DFT results

In the lab, Te (P3121) shows a volume of 33.99 Å³/atom (diffraction).
Q: What does rSCAN give for tellurium-I (remark: doubtful: it relaxed to a cell whose proportions differ from the given one's by over 8%)?
A: The volume is 36 Å³/atom.

Task: estimate the Stillinger-Weber (force field) result for Cd3ZnS2Se2 [P3m1].
Answer: volume 25 Å³/atom

Experimentally, LiCoO2 (R-3m) has a volume of 8.06 Å³/atom (diffraction).
Task: estimate the optB88-vdW result for O3-lithium cobalt oxide.
Answer: volume 8 Å³/atom

Task: estimate the GGA-PBEsol result for Fe<sub>7</sub>Co [No. 10] ([010] axis strained uniaxially by -3%).
Answer: volume 11 Å³/atom

Q: What does r²SCAN give for ordered Ni<sub>2</sub>Ge<sub>0.5</sub>Si<sub>0.5</sub> [No. 187]?
A: The volume is 11 Å³/atom.

Task: estimate the LDA result for cesium orthovanadate [No. 121].
Answer: volume 24 Å³/atom

Q: What does PET-OMat-S (machine-learned potential) give for CrReS<sub>4</sub> [No. 10]?
A: The volume is 16 Å³/atom.

Task: estimate the PBE+D3(BJ) result for WSeTe [No. 187].
Answer: volume 22 Å³/atom

Task: estimate the GGA-PBEsol result for FePdAs<sub>2</sub>Se<sub>2</sub> [No. 4] (under 5 GPa pressure).
Answer: volume 16 Å³/atom

Task: estimate the LDA result for Ru<sub>5</sub>Ir [No. 187].
Answer: volume 13 Å³/atom

Q: What does PET-OMat-S (machine-learned potential) give for PtPdGeSi [No. 11] (ε<sub>biax</sub> = +1% in the (001) plane)?
A: The volume is 16 Å³/atom.

Q: What does GGA-PBEsol give for ZrTi3V2N6 [Pmm2]?
A: The volume is 9 Å³/atom.

Q: What does PBE+D4 give for In<sub>2</sub>GaAs<sub>3</sub> [No. 119]?
A: The volume is 27 Å³/atom.

Q: What does SevenNet-0 (machine-learned potential) give for InGa<sub>2</sub>AlO<sub>6</sub> [No. 146] ([1-100] axis strained uniaxially by -0.5%)?
A: The volume is 10 Å³/atom.

Q: What does rev-vdW-DF2 give for PbSnSbF [Amm2]?
A: The volume is 27 Å³/atom.

Q: What does GGA-PBEsol give for AuIn [No. 123] ([001] axis strained uniaxially by +3%)?
A: The volume is 20 Å³/atom.

Q: What does rev-vdW-DF2 give for TiMoS<sub>3</sub>Se [No. 156] (ε<sub>biax</sub> = +0.75% in the (0001) plane)?
A: The volume is 19 Å³/atom.

Task: estimate the optB88-vdW result for ordered Sb<sub>2</sub>Se<sub>0.5</sub>Te<sub>2.5</sub> [No. 166].
Answer: volume 33 Å³/atom

Q: What does MACE-MPA-0 (machine-learned potential) give for MnFe<sub>2</sub>Ga [No. 139] (ε<sub>biax</sub> = +0.75% in the (001) plane)?
A: The volume is 12 Å³/atom.

Q: What does r²SCAN give for ordered Sc<sub>0.75</sub>Al<sub>0.25</sub>N [No. 47]?
A: The volume is 11 Å³/atom.

Experimentally, Si3N4 (P63/m) at ambient pressure has a volume of 10.39 Å³/atom (150 K, diffraction).
Task: estimate the PET-MAD-S 1.6 (machine-learned potential) result for beta-silicon nitride (P = 4 GPa, initial space group P63/m).
Answer: volume 10 Å³/atom

Task: estimate the r2SCAN+D3(BJ) result for AlB<sub>3</sub>P<sub>4</sub> [No. 44].
Answer: volume 18 Å³/atom

Q: What does PET-OMat-S (machine-learned potential) give for PtCuAl [No. 216]?
A: The volume is 16 Å³/atom.

Q: What does GFN1-xTB (tight binding) give for Ga5BAs6 [P3m1] (+1.5% biaxial strain in the (10-10) plane)?
A: The volume is 23 Å³/atom.

Q: What does PET-OMAD-S (machine-learned potential) give for zinc-blende SiGe [F-43m]?
A: The volume is 21 Å³/atom.

Task: estimate the PET-OMAD-S (machine-learned potential) result for HfVMoC2 [R3m].
Answer: volume 12 Å³/atom

Q: What does PBE+U give for BaCaZrTiO<sub>6</sub> [No. 216]?
A: The volume is 14 Å³/atom.

Q: What does SevenNet-l3i5 (machine-learned potential) give for Hf<sub>2</sub>ZrTiO<sub>8</sub> [No. 6]?
A: The volume is 12 Å³/atom.

Task: estimate the SevenNet-0 (machine-learned potential) result for TiTaC [R3m].
Answer: volume 14 Å³/atom

Task: estimate the MACE-MPA-0 (machine-learned potential) result for MoCoSi2 [P4/mmm].
Answer: volume 12 Å³/atom

Q: What does WC give for Zn<sub>2</sub>InAlO<sub>5</sub> [No. 194]?
A: The volume is 11 Å³/atom.

Q: What does GGA-PBEsol give for PbGeC<sub>2</sub> [No. 115]?
A: The volume is 15 Å³/atom.